{"compound": "SrTa2S5O", "space_group": "No. 8", "system": "+2% strain applied along the [001] axis", "method": "DFT (r2SCAN)", "wavenumber of the lowest-lying optical phonon at the Brillouin zone centre (negative if imaginary) [cm^-1]": -46.31, "average ε_∞": 7.096, "zero-frequency electronic refractive index (directional average)": 2.664}
{"compound": "high-temperature Ru2Ge3", "system": "at 6 GPa", "method": "DFT (r2SCAN)", "remark": "without LO-TO splitting", "maximum zone-center phonon frequency (no LO-TO splitting) [cm^-1]": 344}
{"compound": "Ba2ZrPbO6", "space_group": "No. 225", "method": "TM", "electron band mass [m₀]": 0.38}
{"compound": "SrBi2O6", "space_group": "No. 162", "system": "at 3 GPa", "experiment": "SrBi2O6 (P-31m) at ambient pressure: volume = 15.77 Å³/atom (diffraction)", "method": "MACE-MPA-0 (machine-learned potential)", "atomic volume [Å³/atom]": 16.1}
{"compound": "Ge3SnO6", "space_group": "No. 148", "method": "v2-sregTM", "direction-averaged hole mass m_h (harmonic mean) [m₀]": 1.715}
{"compound": "ZrRu2Si", "space_group": "No. 225", "system": "-2% strain applied along the [001] axis", "method": "vdW-DF-cx", "remark": "doubtful: the gap is so narrow that the bands may be crossed or inverted", "computed band gap [eV]": 0.07}
{"compound": "AgCuHgGeS4", "space_group": "No. 82", "method": "PET-MAD-S 1.6 (machine-learned potential)", "atomic volume [Å³/atom]": 21.5}
{"compound": "TiPd2Zn", "space_group": "I4/mmm", "method": "r2SCAN-L", "ΔE_f [eV atom⁻¹]": -0.57}